NaCl-type rubidium bromide was studied in GGA-PBEsol, where its bulk modulus equals 14 GPa. Measurements on RbBr (Fm-3m) find a bulk modulus of 16 GPa (4.2 K). post-perovskite PtCaO$_3$ was studied in PBEsol, Reuss's bound at 300 K, on the crystal relaxed again in that, where its bulk modulus equals 155 GPa. Within r²SCANh, Reuss's bound, as under hydrostatic pressure, FeOCl (iron oxychloride) (Pmmn, orthorhombic) is found to have a bulk modulus of 14 GPa. As measured, it has a bulk modulus of 45 GPa (FeOCl type, 6 K, XRD equation of state). B3 beryllium telluride was studied in vdW-DF-cx, where its bulk modulus equals 58 GPa. In experiments on BeTe (F-43m), the bulk modulus is 66.8 GPa. Within RPBE, eitelite Na$_2$MgC$_2$O$_6$ is found to have a bulk modulus of 48 GPa. When it is measured, the bulk modulus is 71.1 GPa (single crystal, synchrotron single-crystal XRD in a diamond-anvil cell to 13.7 GPa). Within PET-OMAD, Reuss's bound at 300 K, on a structure that the potential relaxed and DFT didn't, zincblende aluminum antimonide is found to have a bulk modulus of 51 GPa. When it is measured, the bulk modulus is 59.2 GPa. tetragonal thallium indium diselenide (I4/mcm, tetragonal) was studied in PET-OMAD, Reuss's bound at 300 K, on a structure that the potential relaxed and DFT didn't, where its bulk modulus equals 22 GPa. Within r²SCAN+D3, cubic barium stannate (Pm-3m, cubic) is found to have a bulk modulus of 162 GPa. In the lab, it shows a bulk modulus of 176 GPa (cubic perovskite, powder, 300 K, high-pressure synchrotron x-ray diffraction). Within B3LYP, skutterudite Fe$_4$CeP$_{12}$ is found to have a bulk modulus of 144 GPa. When Fe4CeP12 (Im-3) is measured, the bulk modulus is 162 GPa (filled skutterudite, high-pressure X-ray diffraction). Within BLYP, AlLiSi$_2$O$_6$ (C2/c, monoclinic) is found to have a bulk modulus of 119 GPa. In the lab, it shows a bulk modulus of 145 GPa (resonant ultrasound spectroscopy). AlTi$_2$N MAX phase was studied in BEEF-vdW, where its bulk modulus equals 157 GPa. Experiment gives it a bulk modulus of 169 GPa (MAX phase). B20 cobalt monosilicide was studied in DFT-LDA, where its bulk modulus equals 256 GPa. In the lab, CoSi (P213) shows a bulk modulus of 207 GPa. Within AM05, Reuss's bound, as under hydrostatic pressure, K$_2$Mg(CO$_3$)$_2$ (potassium magnesium carbonate) (R-3m, rhombohedral) is found to have a bulk modulus of 40 GPa. In the lab, K2Mg(CO3)2 (R-3m) shows a bulk modulus of 57 GPa (single crystal, synchrotron single-crystal XRD in a diamond-anvil cell). zinc-blende HgSe (F-43m) was studied in r²SCAN0, where its bulk modulus equals 55 GPa. Experiment gives it a bulk modulus of 53.8 GPa. zincblende copper(I) chloride was studied in revPBE+D3, where its bulk modulus equals 57 GPa. In experiments on CuCl (F-43m), the bulk modulus is 39.3 GPa (sphalerite). Within rVV10, antifluorite magnesium stannide is found to have a bulk modulus of 39 GPa. When Mg2Sn (Fm-3m) is measured, the bulk modulus is 41.3 GPa (Voigt average from measured stiffnesses). rocksalt sodium fluoride (Fm-3m, cubic) was studied in r²SCANh, where its bulk modulus equals 56 GPa. When it is measured, the bulk modulus is 46.5 GPa (NaCl structure, 298 K, adiabatic). Within r²SCAN, rock-salt LiBr (Fm-3m) is found to have a bulk modulus of 30 GPa. As measured, LiBr (Fm-3m) has a bulk modulus of 24.27 GPa (NaCl structure, Murnaghan fit to 45 kbar, piston displacement compression). Within vdW-DF2, rocksalt strontium oxide (Fm-3m, cubic) is found to have a bulk modulus of 83 GPa. Experimentally, it has a bulk modulus of 89.28 GPa (298 K, isothermal). zhangpeishanite (barium chloride fluoride) was studied in LAK, where its bulk modulus equals 50 GPa. Measurements on it find a bulk modulus of 45 GPa (powder, high-pressure X-ray diffraction). face-centered cubic aluminum was studied in revPBE+D3, where its bulk modulus equals 95 GPa. In the lab, Al (Fm-3m) shows a bulk modulus of 70 GPa (typical value). Within PBE+U, manganese(II) tungstate (P2/c, no. 13) is found to have a bulk modulus of 122 GPa. When it is measured, the bulk modulus is 131 GPa (single crystal, high-pressure single-crystal diffraction of Macavei and Schulz). Within rVV10, PrRu4P12 (Im-3) is found to have a bulk modulus of 149 GPa. Measurements on it find a bulk modulus of 207 GPa (filled skutterudite). ilmenite FeTiO3 (R-3) was studied in HSEsol, where its bulk modulus equals 201 GPa. Experimentally, it has a bulk modulus of 177 GPa (high-pressure X-ray diffraction).